Calculated properties

Within PET-OMAD-S (machine-learned potential), epsilon-zirconium dihydride (space group No. 139) is found to have a bulk modulus K of 128 GPa. In the lab, it shows a bulk modulus of 125 GPa. Within PBEsol, KCdSb (space group No. 129) is found to have a bulk modulus K of 25 GPa. ZrNb3C4 (space group Pm-3m) was studied in PBEsol, where its bulk modulus K equals 299 GPa. NbMoSi4 (space group No. 65) was studied in PBEsol, where its bulk modulus K equals 200 GPa. B1 lead sulfide was studied in PBEsol, where its bulk modulus K equals 60 GPa. Experimentally, PbS (Fm-3m) has a bulk modulus of 52.88 GPa (galena, 298 K). Within SevenNet-0 (machine-learned potential), Nb3MoN4 (space group P-6m2) is found to have a bulk modulus K of 278 GPa. Within PET-OMAD-S (machine-learned potential), TaNb3 (space group No. 225) is found to have a bulk modulus K of 154 GPa. Within LDA, Heusler ScPd2Sn (space group Fm-3m) is found to have a bulk modulus K of 156 GPa. HfVNbN3 (space group No. 107) was studied in PET-MAD-S 1.6 (machine-learned potential), where its bulk modulus K equals 253 GPa. NbRuSi (space group F-43m) was studied in r²SCAN, where its bulk modulus K equals 195 GPa. Within PET-OMAD-S (machine-learned potential), hexagonal lanthanum oxide (space group No. 164) (under 2 GPa) (remark: doubtful: it relaxed to a cell whose proportions differ from the given one's by over 8%) is found to have a bulk modulus K of 109 GPa. When La2O3 (A-type hexagonal, P-3m1) at ambient pressure is measured, the bulk modulus is 113 GPa. InAlP2 (space group P-4m2) (+1.6% uniaxial strain along [110]) was studied in PBEsol, where its bulk modulus K equals 75 GPa. Within PET-OMAD-S (machine-learned potential), In2SbAs (space group No. 115) is found to have a bulk modulus K of 45 GPa. Within PBEsol, rock salt calcium oxide (space group No. 225) is found to have a bulk modulus K of 116 GPa. Measurements on it find a bulk modulus of 111 GPa (lime, 298 K, isothermal). Within PBEsol, wurtzite zinc sulfide (-3% biaxial strain parallel to (0001)) is found to have a bulk modulus K of 93 GPa. When unstrained ZnS (P63mc) is measured, the bulk modulus is 76.4 GPa (single crystal). Within PET-OMAD-S (machine-learned potential), MgZn3O4 (space group No. 8) is found to have a bulk modulus K of 135 GPa. Within PBEsol, zinc blende cadmium telluride (space group No. 216) (under 3 GPa) is found to have a bulk modulus K of 55 GPa. In the lab, CdTe (cubic ZnS type, F-43m) at ambient pressure shows a bulk modulus of 42 GPa (mean cation polyhedral modulus, equals crystal's by symmetry). zinc blende ZnSe was studied in PBEsol, where its bulk modulus K equals 65 GPa. Experimentally, it has a bulk modulus of 64.57 GPa. Within PBEsol, In3BN4 (space group No. 215) is found to have a bulk modulus K of 172 GPa. Zn4Se3S (space group No. 215) was studied in PBEsol, where its bulk modulus K equals 68 GPa. Within PBEsol, wurtzite zinc oxide (-0.75% biaxial strain parallel to (0001)) is found to have a bulk modulus K of 152 GPa. When unstrained ZnO (wurtzite, P63mc) is measured, the bulk modulus is 142.6 GPa. wurtzite beryllium oxide (space group No. 186) (under 20 GPa) was studied in PBEsol, where its bulk modulus K equals 292 GPa. Measurements on BeO (P63mc) at ambient pressure find a bulk modulus of 220.1 GPa (298 K, isothermal). W4Ti (space group No. 166) was studied in PBEsol, where its bulk modulus K equals 277 GPa. Within PET-OMat-S (machine-learned potential), W2PdB2 (space group No. 71) is found to have a bulk modulus K of 294 GPa.